First-principles data

## Na2BaU2O7 (sodium barium uranium oxide) (I4/mmm)
HSE06 results
calculated E_g (direct): 3.84 eV

## CdSiP2 (I-42d)
HSE06 results
calculated E_g (direct): 2.00 eV
bandgap calculated with spin–orbit coupling (SOC): 2.00 eV
experiment: smallest direct gap 2.65 eV (chalcopyrite, 293 K, thermoreflectance), band gap 2.2 eV (chalcopyrite, 0 K)

## Na5AgCl6 (sodium silver chloride) (C2/m)
HSE06 results
calculated E_g (direct): 4.99 eV
bandgap calculated with spin–orbit coupling (SOC): 4.83 eV

## CoS (cobaltous sulfide) (P4/m)
HSE06 results
calculated E_g (direct): 2.54 eV

## BaAg(SO4)2 (C2/m)
HSE06 results
calculated E_g (direct): 2.28 eV

## SrBiO2Cl (Cmcm)
HSE06 results
calculated E_g (direct): 4.60 eV
bandgap calculated with spin–orbit coupling (SOC): 4.22 eV
calculated E_g^dir (with SOC): 4.28 eV
experiment: band gap 3.5 eV (powder)

## Ba3Al2ZrO8 (barium aluminum zirconium oxide) (P-3m1)
r2SCAN results
calculated E_g (direct): 4.31 eV

## C12H8CdI2N2 (C2/c)
r2SCAN+rVV10 results
calculated E_g (direct): 2.36 eV
bandgap calculated with spin–orbit coupling (SOC): 2.17 eV

## CaI2 (P-3m1)
GW (G0W0 from r2SCAN) results
calculated E_g (direct): 6.65 eV
Z(VBM): 0.81
CBM quasiparticle weight Z: 0.82
bandgap calculated with spin–orbit coupling (SOC): 5.82 eV
calculated E_g^dir (with SOC): 6.37 eV
experiment: band gap 6.0 eV

## Os2AsP3 (Pm)
HSE06 results
calculated E_g (direct): 1.71 eV
bandgap calculated with spin–orbit coupling (SOC): 1.15 eV
calculated E_g^dir (with SOC): 1.59 eV

## BiPSe4 (C2/c)
r2SCAN+rVV10 results
calculated E_g (direct): 0.92 eV
bandgap calculated with spin–orbit coupling (SOC): 0.68 eV

## MgRu2O6 (magnesium ruthenium oxide) (P-31m)
HSE06 results
calculated E_g (direct): 2.00 eV

## C8H8O4W (Aea2)
HSE06 results
calculated E_g (direct): 4.15 eV
bandgap calculated with spin–orbit coupling (SOC): 4.03 eV
calculated E_g^dir (with SOC): 4.03 eV

## LiHgZn2F8 (Cmmm)
HSE06 results
calculated E_g (direct): 1.42 eV
bandgap calculated with spin–orbit coupling (SOC): 1.41 eV

## SnTeSe3 (P63mc)
HSE06 results
calculated E_g (direct): 0.05 eV
bandgap calculated with spin–orbit coupling (SOC): 0.07 eV
calculated E_g^dir (with SOC): 0.10 eV

## Cm2Sn2O7 (Fd-3m)
HSE06 results
calculated E_g (direct): 3.74 eV
bandgap calculated with spin–orbit coupling (SOC): 3.17 eV

## Sr3SnN (strontium tin nitride) (C2/m)
HSE06 results
calculated E_g (direct): 0.71 eV
bandgap calculated with spin–orbit coupling (SOC): 0.43 eV
calculated E_g^dir (with SOC): 0.64 eV

## Rb2Li2GeO4 (P-1)
HSE06 results
calculated E_g (direct): 5.37 eV
bandgap calculated with spin–orbit coupling (SOC): 5.29 eV

## Na3BaSr2Sb3 (sodium barium strontium antimonide) (Amm2)
HSE06 results
calculated E_g (direct): 1.57 eV
bandgap calculated with spin–orbit coupling (SOC): 1.42 eV
calculated E_g^dir (with SOC): 1.42 eV

## Mn(NH3)2Cl2 (C2/m)
HSE06 results
calculated E_g (direct): 5.03 eV

## Sr2LuOsO6 (strontium lutetium osmium oxide) (P21/c)
HSE06 results
calculated E_g (direct): 2.36 eV

## Ca2YRhO6 (P21/c)
HSE06 results
calculated E_g (direct): 1.15 eV

## TlBr (thallium monobromide) (Cmcm)
GW (G0W0 from r2SCAN) results
calculated E_g (direct): 3.56 eV
Z(VBM): 0.79
CBM quasiparticle weight Z: 0.82
bandgap calculated with spin–orbit coupling (SOC): 3.26 eV
calculated E_g^dir (with SOC): 3.33 eV
experiment: TlBr (CsCl type, Pm-3m): band gap 2.68 eV (indirect); TlBr (Pm-3m): smallest direct gap 3.05 eV (optical)

## Ca2HfH8 (calcium hafnium hydride) (Imm2)
HSE06 results
calculated E_g (direct): 3.51 eV
bandgap calculated with spin–orbit coupling (SOC): 3.32 eV
calculated E_g^dir (with SOC): 3.50 eV

## C6H4I2N2O2 (P21/c)
r2SCAN+rVV10 results
calculated E_g (direct): 1.56 eV
bandgap calculated with spin–orbit coupling (SOC): 1.55 eV

## LaNb2O6Cl (Pnma)
HSE06 results
calculated E_g (direct): 4.15 eV
bandgap calculated with spin–orbit coupling (SOC): 4.14 eV

## CoF2·2H2O (P-1)
HSE06 results
calculated E_g (direct): 5.13 eV

## Sr2Zn7F18 (strontium zinc fluoride) (P-1)
HSE06 results
calculated E_g (direct): 6.69 eV
bandgap calculated with spin–orbit coupling (SOC): 6.66 eV

## NaCdF4 (P21/c)
r2SCAN results
calculated E_g (direct): 0.70 eV

## C12H17BO4S (P-1)
r2SCAN+rVV10 results
calculated E_g (direct): 3.62 eV

## ordered Hg0.5Cd0.5Te (Cm)
GW (G0W0 from r2SCAN) results
calculated E_g (direct): 0.68 eV
Z(VBM): 0.72
CBM quasiparticle weight Z: 0.74
bandgap calculated with spin–orbit coupling (SOC): 0.44 eV
calculated E_g^dir (with SOC): 0.44 eV

## Ra2AmS6 (P42/nmc)
r2SCAN+rVV10 results
calculated E_g (direct): 0.24 eV
bandgap calculated with spin–orbit coupling (SOC): 0.21 eV